Crystal & Symmetry & System & Theory & Result & experiment \\
\hline
GaThN & Cmcm & - & r²SCAN+rVV10 & heat of formation -1.30 eV per atom & - \\
KNO & P-1 & - & r²SCAN, of the electrons alone, at long wavelengths & n 1.592; n$_{max}$ − n$_{min}$ 0.296 & - \\
rhombohedral Sn$_4$Sb$_3$ & R$\bar{3}$m & - & r²SCAN+rVV10 & heat of formation -0.01 eV per atom & - \\
monoclinic Ba$_2$AcN$_2$Cl & Cm & no spin & r²SCAN+rVV10 & volume per atom 24.9 Å^3/atom & - \\
rhombohedral LiTaN$_2$ & R$\bar{3}$m & - & QSGW with the vertex & QP energy gap at the vertex-corrected QSGW level 2.26 eV; minimum vertical gap E$_g$,dir at the vertex-corrected QSGW level 3.17 eV & - \\
rhombohedral ScAl$_3$C$_2$O$_2$ & R$\bar{3}$m & - & r²SCAN & ε$_{inf}$ 6.44; min. optical phonon freq. 136 1/cm; highest phonon frequency at Γ with the non-analytical term correction 844 1/cm; highest principal index of refraction 2.58; largest principal value of Z*(Sc) 4.90 e & - \\
monoclinic BiNbO$_4$ & C2/c & - & r²SCAN & electronic contribution to the dielectric constant from r2SCAN 6.13 & - \\
Ba2ZrSi2O8 & P4bm & - & GGA-PBEsol & magnetic moment per atom 0.00 μB per atom & - \\
Tl8B2Se6BrCl & P1 & - & r²SCAN & electronic contribution to the dielectric constant from r2SCAN 7.12 & - \\
hexagonal GdCo$_3$B$_2$ & P6/mmm & - & r²SCAN & volume per atom 10.8 Å^3/atom & volume 11.29 Å³/atom (diffraction) \\
cubic Ba$_3$SiS & Pm$\bar{3}$m & - & HSE06 with spin-orbit coupling & bandgap calculated using HSE06 with SOC 0.00 eV; E$_{inv}$ (HSE06, negative for inverted bands) -0.06 eV & - \\
orthorhombic HgBr$_2$ & Cmc2$_1$ & - & optB86b-vdW & crystal density 6.26 g/cm3; energy relative to competing phases -104 meV/atom & density 6.109 g/cm³ (rhombic, 298 K) \\